Simulation summary

- Li6Ta6O17N [#1]: PBE0 (remark: doubtful) computed widest gap near the Fermi level 3.188 eV
- MgCd2Se2Te [#156], neutral selenium antisite on the tellurium site, 24-atom supercell: r2SCAN0 computed widest gap near the Fermi level 2.285 eV, computed gap between filled and empty levels 2.285 eV
- K2CuVS4 [#70], chlorine dopant on a sulfur site, 1/16 substitution: HSE06 computed widest gap near the Fermi level 2.115 eV, computed gap between filled and empty levels 2.115 eV, net spin moment of the cell 1 μB, largest spin moment on one atom 0.958 μB
- Sr6SeTe5 [#12]: HSE06 computed widest gap near the Fermi level 2.538 eV, computed gap between filled and empty levels 2.538 eV
- YCuW2O8 [#13], manganese dopant on a copper site, 1/4 substitution: BEEF-vdW computed widest gap near the Fermi level 0.993 eV, computed gap between filled and empty levels 0.000 eV
- In2Ge2O7 [Fd-3m], P substituting for In, 1 in 8: DD-r2SCANH computed widest gap near the Fermi level 3.367 eV, computed gap between filled and empty levels 3.367 eV; vs experiment: undoped In2Ge2O7 (C2/m): band gap 4.43 eV
- CsH [P-6m2], Rb substituting for Cs, 1 in 18: HSE06 computed widest gap near the Fermi level 3.550 eV, computed gap between filled and empty levels 3.550 eV; vs experiment: CsH (Fm-3m): band gap 4.4 eV (at zero pressure)
- Ba2LaTaO6 [#148], niobium dopant on a tantalum site, 14.3% Nb doping: MN12-SX computed widest gap near the Fermi level 5.221 eV, computed gap between filled and empty levels 5.221 eV
- Li4CdP2 [#166], neutral phosphorus antisite on the cadmium site, 28-atom supercell: HSE03 computed widest gap near the Fermi level 0.439 eV, computed gap between filled and empty levels 0.439 eV, net spin moment of the cell 0.998 μB, largest spin moment on one atom 0.162 μB
- ZnTe [F-43m], Cl substituting for Te, 6.25% Cl: PBEsol computed widest gap near the Fermi level 1.039 eV, computed gap between filled and empty levels 0.000 eV; vs experiment: undoped ZnTe (F-43m): band gap 2.3 eV (bulk)
- ZrO2 [P42/nmc], Ir substituting for Zr, 1 in 16: HSEsol computed widest gap near the Fermi level 2.173 eV, computed gap between filled and empty levels 2.173 eV, net spin moment of the cell 1 μB, largest spin moment on one atom 0.585 μB; vs experiment: undoped ZrO2 (tetragonal, P42/nmc): band gap 5.8 eV
- α-V2O5 [Pmmn], Zr substituting for V, 1 in 8: PBEsol (remark: doubtful) computed widest gap near the Fermi level 0.907 eV; vs experiment: undoped V2O5 (orthorhombic alpha-V2O5, Pmmn): optical gap 2.47 eV (powder, UV-Vis absorption)
- Sr3SiO5 [#130], indium dopant on a strontium site (6-fold site), 1/12 substitution: HSE06 computed widest gap near the Fermi level 1.846 eV, computed gap between filled and empty levels 1.325 eV, net spin moment of the cell 1 μB, largest spin moment on one atom 0.175 μB
- In7GaP6Sb2 [Cm]: PBEsol computed widest gap near the Fermi level 0.223 eV, computed gap between filled and empty levels 0.223 eV
- SrHfP2O8 [#12], neutral oxygen self-interstitial, 36-atom supercell: DD-RSH-CAM+SOC computed widest gap near the Fermi level 8.741 eV, computed gap between filled and empty levels 8.741 eV
- ordered Hg0.25Zn0.75S0.5Se0.5 [#156]: HSE06 computed widest gap near the Fermi level 1.077 eV, computed gap between filled and empty levels 1.077 eV
- RbAg3CdC6N6 [#149]: PBEsol computed widest gap near the Fermi level 2.453 eV, computed gap between filled and empty levels 2.453 eV
- ordered Cd0.25Hg0.25Zn0.5Te [#38]: AM05 computed widest gap near the Fermi level 0.573 eV, computed gap between filled and empty levels 0.573 eV
- AgAlS2 [#156], titanium dopant on a silver site, 1/9 substitution: LDA+U computed widest gap near the Fermi level 1.206 eV, computed gap between filled and empty levels 0.000 eV; vs experiment: undoped AgAlS2 (I-42d): band gap 3.13 eV (single crystal, room-temperature gap)
- CdTiO3 [#26]: LDA computed widest gap near the Fermi level 2.325 eV, computed gap between filled and empty levels 2.325 eV; vs experiment: CdTiO3 (phase not stated): band gap 2.8 eV
- MgCoF5 [#15], antimony dopant on a magnesium site, 1/8 substitution: r2SCAN (remark: not the ground state) computed widest gap near the Fermi level 0.641 eV, computed gap between filled and empty levels 0.000 eV
- HfSn2GeO8 [#115], nitrogen dopant on an oxygen site (next to 1 Hf and 2 Sn), 1/16 substitution: HSE06 computed widest gap near the Fermi level 2.662 eV, computed gap between filled and empty levels 2.662 eV, net spin moment of the cell 1 μB, largest spin moment on one atom 0.595 μB
- MgCd3Hg2S6 [#8], gallium dopant on a mercury site (site 1 of 2), 1/6 substitution: HSE06 computed widest gap near the Fermi level 1.598 eV, computed gap between filled and empty levels 0.000 eV
- chalcopyrite ZnSnP2 [I-42d], Co substituting for Sn, 1 in 8: r2SCAN computed widest gap near the Fermi level 0.237 eV, computed gap between filled and empty levels 0.000 eV; vs experiment: undoped ZnSnP2 (chalcopyrite, I-42d): band gap 1.6 eV